First-principles data

Calculations on BiBrO3Ti (C2/m, #12) with optB86b-vdW yield a ρ_calc of 6.24 g/cm³ and an energy relative to competing phases of 41 meV per atom.

Calculations on Ag3Mg2TaO6 (silver magnesium tantalum oxide) (C2/m, #12) with r2SCAN meta-GGA yield a mean atomic volume of 13 Å^3/atom.

Calculations on tetragonal O3W (P4/ncc, #130) with HSE06 hybrid DFT yield a calculated direct gap E_g^dir of 2.37 eV. As measured, O3W (P21/c) has a smallest direct gap of 3.5 eV (direct optical gap, photoelectrochemical).

Calculations on Sr3Ca3IrPt2 (P3m1) with r2SCAN meta-GGA yield a mean atomic volume of 30 Å^3/atom.

Calculations on KCoS2 (potassium cobalt sulfide) (R-3m, #166) with r2SCAN+rVV10 yield a ρ_calc of 3.73 g/cm³, an energy relative to competing phases of 28 meV per atom and a cohesive energy E_c of 3.84 eV per atom.

Calculations on intermetallic Ba2Pd2Al (100) (Fdd2, #43) with r2SCAN meta-GGA yield a surface energy per unit area of 0.6 J/m^2.

Calculations on Tl2Cu2SiO4 (C2/c) with r2SCAN+rVV10 yield a mean atomic volume of 17 Å^3/atom.

Calculations on a doped diamond (C) sample (dopant B, dopant density 10^19/cm³, growth temp. 1700 °C) with VASP (PBEsol with hybrid band edges) yield a log10 of the free hole concentration p in cm⁻³ of 16.64 and a supersaturation Δμ of -0.515 eV.

Calculations on Cr3AlB4 (chromium aluminum boride) (Pmmm, #47) with r2SCAN meta-GGA yield a ρ_calc of 5.38 g/cm³, a cohesive energy E_c of 5.23 eV per atom and an electronic density of states at the Fermi level N(E_F) of 0.203 per eV per atom.

With r2SCAN meta-GGA, we obtain for D022 MoNi3 a mean atomic volume of 12 Å^3/atom. Experimentally, MoNi3 (Pmmn) has a volume of 11.90 Å³/atom (diffraction).

With r2SCAN+rVV10 (on a learned potential's structures, which DFT didn't relax again where its forces were small, with any size correction from that potential's own relaxations), we obtain for orthorhombic Cl3CsPb (Pnma, #62) (ion: Cl, by: vacancy, directions: 3) a 3D Cl vacancy migration barrier of 0.26 eV.

Calculations on TiGeSi (Fdd2) with r2SCAN meta-GGA yield an E_f of -0.4 eV per atom.

Calculations on K3Bi4Te8 (R-3m) with r2SCAN meta-GGA yield a magnetic moment per atom of 0.0 μB/atom.

With r2SCAN+rVV10, we obtain for Eu2PI (R-3m) a crystal elongation from the Wulff construction of 1, a flatness of the equilibrium crystal habit of 1.25, a weighted surface energy γ̄ (Wulff shape) of 0.59 J/m^2 and an energy of formation for a particle 5 nanometres in size of -1.513 eV per atom.

With r2SCAN meta-GGA, we obtain for Zn2ThSi4O12 (P4/nbm) a calculated direct gap E_g^dir of 4.31 eV.

Calculations on CeTe (cerium telluride) (Fm-3m, #225) with DFT (PBE) yield a mean atomic volume of 32 Å^3/atom. Experimentally, it has a volume of 31.95 Å³/atom (diffraction).

With r2SCAN meta-GGA, we obtain for the (110) surface of ReAl12 (Im-3) a workfunction of 4.1 eV.

Calculations on half-Heusler RhScTe with HSE06 hybrid DFT yield a calculated direct gap E_g^dir of 1.07 eV.

With r2SCAN meta-GGA, we obtain for melilite-type Ca2Ge2MgO7 a ρ_calc of 3.67 g/cm³, an energy relative to competing phases of 54 meV per atom and a cohesive energy E_c of 5.37 eV per atom.

With DFT (PBE), we obtain for the (001) surface of CsPd2PbSn (I4mm) (another cut) (remark: perhaps lowered by a distortion) a surface energy per unit area of 0.3 J/m^2.

With r2SCAN meta-GGA, we obtain for the (001) surface plane of CaLa2PtGe2 (calcium lanthanum platinum germanide) (Pnma, #62) a workfunction of 3.0 eV.

Calculations on Pd5B (Cmcm) with r2SCAN meta-GGA yield a mean atomic volume of 14 Å^3/atom.

With r2SCAN+rVV10, we obtain for monazite-type CrO4Sr an E_f of -2.6 eV per atom. When CrO4Sr (P21/c) is measured, the formation enthalpy is -1435 kJ/mol (monoclinic).

With the Bethe-Salpeter equation (on r2SCAN's bands, from HSE06's gap), we obtain for BrF3Th (Pnma, #62) (gap: HSE06) an excitation energy of the lowest bright exciton (using the HSE06 band gap) of 4.38 eV.

Calculations on the (10-14) surface plane of KZrTe2 (potassium zirconium telluride) (R-3m, #166) with r2SCAN+rVV10 yield a surface energy per unit area of 0.4 J/m^2.

With r2SCAN meta-GGA, we obtain for Cu3MgScSe4 (copper magnesium scandium selenide) (P-43m, #215) an E_f of -0.9 eV per atom.

With r2SCAN meta-GGA, we obtain for LiNb2O4 (lithium niobium oxide) (P-3m1, #164) a ρ_calc of 5.58 g/cm³, an energy relative to competing phases of 153 meV per atom, a cohesive energy E_c of 6.22 eV per atom and an electronic density of states at the Fermi level N(E_F) of 0.38 per eV per atom.

Calculations on intermetallic CoNi2Cu2 (I4/mmm, #139) with r2SCAN meta-GGA (remark: the magnetic order is undecided) yield a magnetic moment per atom of 0.0 μB/atom.

With r2SCAN meta-GGA, we obtain for the (110) surface plane of TiSn2O4 (titanium tin oxide) (P42/mbc, #135) an E_vac − E_VBM of 5.0 eV.

With PBEsol energies in the five-frequency model, we obtain for Sb in Ag at 400 °C and −1.5 GPa (remark: positive pressure is hydrostatic tension) an activation energy of diffusion of the solute of 1.71 eV.

Calculations on intermetallic K3Au5In (Imma, #74) with r2SCAN+rVV10 yield a ρ_calc of 8.86 g/cm³, an energy relative to competing phases of -4 meV per atom, a cohesive energy E_c of 3.05 eV per atom and an electronic density of states at the Fermi level N(E_F) of 0.28 per eV per atom.

Calculations on intermetallic MoAl3 (P63/mmc, #194) with r2SCAN meta-GGA yield an E_f of 0.0 eV per atom.